DFT results

| compound | symmetry | system | functional | remark | result | measured |
|---|---|---|---|---|---|---|
| orthorhombic MnFe2Co2 | Immm, No. 71 | - | PBEsol | doubtful | computed band-gap energy 0.0 eV | - |
| trigonal cobalt ditelluride | P-3m1, No. 164 | 2D form, layer number N = 1 | PBE | - | electron work function 4.9 eV | - |
| NiAs-type platinum monobismuthide(11-20) surface | - | 4.4 Å thick layer | r²SCAN | doubtful | DOS within ~0.2 eV of EF 0.441 states/eV per atom | - |
| rock-salt cadmium oxide(110) surface | - | 11.8 Å thick layer | PBE | - | mean NN distance 2.332 Å; film thickness (nucleus to nucleus) 9.971 Å; separation of the closest pair of atoms 2.283 Å | - |
| hexagonal YNi3Rh2 | P6/mmm, No. 191 | - | PBE | - | net spin moment 0.3 Bohr magnetons per atom | - |
| NbVC | P3m1 | - | LDA | - | enthalpy of formation -0.5 eV per atom | - |
| In2GaAl3P6 | Cm | - | HSE06@PBE | - | computed band-gap energy 2.1 eV | - |
| zinc-blende cadmium telluride | - | - | BLYP | - | average volume per atom 39 A^3/atom | volume 34.01 Å³/atom (diffraction) |
| rhombohedral Sb2Se2Te | R3m, No. 160 | - | PBE+D3(BJ) | - | average volume per atom 28 A^3/atom | volume 28.79 Å³/atom (diffraction) |
| orthorhombic ordered Ge0.5Si0.5O2(100) surface | Pmn21, No. 31 | 8.4 Å thick layer | PBEsol | - | specific surface energy 2.3 J m⁻² | - |
| purple plague (AuAl2) | Fm-3m | neutral Al interstitial, 24-atom cell, Au-rich | r²SCAN | - | E_f 2.1 eV | - |
| β-silicon nitride | - | neutral Si vacancy (V_Si), cell size N_atoms = 42 | HSE06 | - | computed widest band gap in the vicinity of the Fermi level 3.803 eV; computed HOMO-LUMO energy gap ΔEHL 0.457 eV; total spin magnetic moment of the cell 4 μ_B; largest atomic spin magnetic moment 0.842 μ_B | undoped Si3N4 (amorphous): band gap 5.0 eV (stoichiometric) |
| NiAs-type palladium antimonide(11-20) surface | - | 8.1 Å thick layer | AM05 | - | computed band-gap energy 0.0 eV | bulk PdSb (B8_1, P63/mmc): band gap 0 eV (a metal, no gap) |
| Ag3Cu3In2 | Pmm2 | Cd substituting for In (site 2 of 2), 12.5% Cd | WC | - | DOS within ~0.4 eV of EF 0.255 states/eV per atom | - |
| trigonal Mn3FeTe4(10-10) surface | P-3m1, No. 164 | 3.5 Å thick layer | PBEsol | - | electron work function 4.5 eV | - |
| rhombohedral CdMgZn4O6 | R3, No. 146 | - | PBE+D3 | - | computed band-gap energy 0.9 eV | - |
| trigonal CoAu3Cu2Sn6 | P-3m1, No. 164 | - | PBEsol | - | average volume per atom 20 A^3/atom | - |
| BiSbSTe2 | R3m | - | PET-MAD-S 1.6+D3(BJ) (machine-learned potential) | - | lowest zone-center optical phonon frequency (negative if imaginary) 44.99 cm^-1 | - |
| rock-salt hafnium nitride | Fm-3m, No. 225 | neutral N vacancy (V_N), cell size N_atoms = 32 | r²SCAN | - | average outward movement of the atoms coordinating the defect site -0.043 Å; displacement d_max of the most displaced host atom 0.043 Å | - |
| strontium digermanide | - | (11-20) thin film, ~8 Å thick, outermost Sr replaced by Na | PBE | - | electron work function 4.1 eV | - |
| rock-salt cesium chloride | Fm-3m, No. 225 | neutral Cl vacancy (V_Cl), cesium-rich, 32 atoms/cell | PBEsol | - | E_f 0.3 eV | - |
| trigonal CaCd2Sb2(10-11) surface | P-3m1, No. 164 | 7.1 Å thick layer | HSE06@PBE | - | E_vac − E_VBM 4.8 eV | - |
| WMoO6 | P4mm | N substituting for O (next to 1 W), 8.33% N | LDA | - | total spin magnetic moment of the cell 1.075 μ_B; largest atomic spin magnetic moment 0.488 μ_B | - |
| 2H-tantalum disulfide | - | 2D form, 4L | PBE+D3(BJ) | - | DOS within ~0.2 eV of EF 0.744 states/eV per atom | - |